DFT results

According to PET-OMat-S (machine-learned potential), triclinic Hg4Mg2Te3Se3 (space group P1) has a K0 of 38 GPa.

At the OFR2 level, rhombohedral SnZnPb2Te4 (space group R-3m) shows a N(E) within ~0.2 eV of EF of 0.055 states/eV per atom.

According to DFT-r2SCAN, tetragonal Al3InP4 (space group I4/mmm) (at the lattice parameters of InAl3As4) has an avg. NN distance rNN of 2.622 Å and a mean distance d_avg of the 6 nearest atoms from the P site of 2.696 Å.

At the DFT-PBEsol level, Sr2CdH6 (space group Fm-3m) shows a minimum optical phonon frequency ω_min at the Γ point (imaginary modes negative) of -174.3 1/cm and a birefringence (ne − no) of 0.000.

At the PET-OMAD-S (machine-learned potential) level, tetragonal SnAl2SrSi (space group I4mm) (remark: doubtful: it relaxed to a cell whose proportions differ from the given one's by over 8%) shows a minimum optical phonon frequency ω_min at the Γ point (imaginary modes negative) of 84.58 1/cm.

At the DFT (LDA) level, Pb2Sn2SeSTe2 (space group P2/m) shows a formation energy per atom of -0.38 eV atom⁻¹.

According to r2SCAN+D3(BJ), CuC2N2O2 (space group P-1) (remark: not the ground state) has a minimum optical phonon frequency ω_min at the Γ point (imaginary modes negative) of 101.0 1/cm.

At the DFT-r2SCAN level, trigonal BiCdRbI6 (space group P312) (at p = 6 GPa) shows a (V − V0)/V0 of -22.60 %.

At the PET-OMat-S+D3(BJ) (machine-learned potential) level, cubic AlCoMn2 (space group F-43m) ((110) in-plane biaxial strain of +3%) (remark: without LO-TO splitting) shows an ω_max(Γ) of 373 1/cm.

According to DFT-PBEsol, InGaAlPTe3 (space group Cm) has a speed of sound (shear waves, polycrystal) of 2.082 km s⁻¹ and a Debye temperature from elastic constants of 225.1 K.

At the DFT-PBEsol level, orthorhombic MnCa2O3 (space group Immm) shows a formation energy per atom of -2.52 eV atom⁻¹.

At the SOGGA level, rhombohedral WPd3Se5 (space group R3) shows a formation energy per atom of -0.09 eV atom⁻¹.

According to DFT-HSE06, RbIrS2 (space group R-3m) (on the lattice of CsIrS2) has a calculated energy band gap of 2.23 eV.

According to DFT-r2SCAN, La2AlPtGe2 (space group Pc) has a mean atomic volume of 23.5 Å^3/atom.

According to DFT-HSE06, monoclinic PbAg2SiS2Se2 (space group C2) has a formation energy per atom of -0.47 eV atom⁻¹.

According to DFT-PBEsol, Hf2ZrCN2 (space group I4mm) has a formation energy per atom of -1.64 eV atom⁻¹.

At the HISS level, InB3P3As (space group P3m1) shows a N(E) within ~0.2 eV of EF of 0.131 states/eV per atom.

According to DFT (LDA), hexagonal Pd2HfSi (space group P63/mmc) (at the lattice parameters of HfPd2Al) has a N(E) within ~0.2 eV of EF of 0.631 states/eV per atom.

According to DFT-r2SCAN, rhombohedral In5As3Sb2 (space group R3m) (remark: without LO-TO splitting) has an ω_max(Γ) of 215 1/cm.

According to r2SCAN+rVV10, orthorhombic Pt3Cu (space group Pmmm) (remark: doubtful: it includes the strain energy of another functional's geometry) has a formation energy per atom of -0.07 eV atom⁻¹.

According to PET-MAD-S 1.6+D3(BJ) (machine-learned potential), trigonal Sn3TiS3Se5 (space group P3m1) has a minimum optical phonon frequency ω_min at the Γ point (imaginary modes negative) of 16.35 1/cm.

According to DFT-r2SCAN, tetragonal V3MnP2 (space group I4mm) has a N(E) within ~0.2 eV of EF of 0.654 states/eV per atom, a spin polarization around the Fermi energy of -0.93 % and a maximum local spin moment of 3.370 μ_B.

According to DFT (LDA), TiTa2Mn (space group P4/mmm) has a mean atomic volume of 14.9 Å^3/atom.

At the MACE-MPA-0 (machine-learned potential) level, rhombohedral La2AsBi (space group R-3m) shows a minimum optical phonon frequency ω_min at the Γ point (imaginary modes negative) of 82.35 1/cm.

At the DFT-r2SCAN level, orthorhombic Sc4As3S (space group Cmmm) shows an a-axis length of 7.659 Å, a lattice parameter b of 10.82 Å, a unit cell dimension c of 3.828 Å, a theoretical density of 4.571 g cm⁻³, an avg. NN distance rNN of 2.704 Å and a minimum first-shell distance around Sc of 2.703 Å.

According to CHGNet 0.3.0 (machine-learned potential), D019 Co3W (space group P63/mmc) ((10-10) in-plane biaxial strain of -3%) has a strain energy of 22.38 meV per atom and a mean in-plane stress (negative in compression) of -10.54 GPa.

At the GAM level, monoclinic Sn2ReZrS8 (space group C2/m) shows a calculated energy band gap of 0.00 eV.

At the PET-OMat-S (machine-learned potential) level, tetragonal InRuZr2 (space group P4/mmm) shows a single-crystal elastic constant C44 of 19.93 GPa, a Poisson's ratio νH in the Hill approximation of 0.374, a polycrystalline longitudinal elastic wave velocity vl of 4.223 km s⁻¹, a speed of sound (shear waves, polycrystal) of 1.896 km s⁻¹ and a Debye temperature from elastic constants of 233.9 K.

At the optB88-vdW level, rhombohedral MoO2 (space group R3m) (remark: without LO-TO splitting) shows an ω_max(Γ) of 702 1/cm. In the lab, MoO2 (monoclinic, P21/c) shows a highest zone-centre phonon of 740 cm⁻¹ (film, Raman spectroscopy).

According to DFT-r2SCAN, tetragonal Pd5LaP (space group P4/mmm) has a N(E) within ~0.2 eV of EF of 0.408 states/eV per atom.

At the DFT (LDA) level, MgCdSi2P4 (space group I-4) shows a formation energy per atom of -0.33 eV atom⁻¹.

According to r2SCAN+D3(BJ), ilmenite-type MgGeO3 (space group R-3) (-3% uniaxial strain parallel to [0001]) (remark: without LO-TO splitting) has an ω_max(Γ) of 741 1/cm. In the lab, unstrained MgGeO3 (R-3) shows a highest zone-centre phonon of 722 cm⁻¹ (powder, Raman and infrared spectroscopy).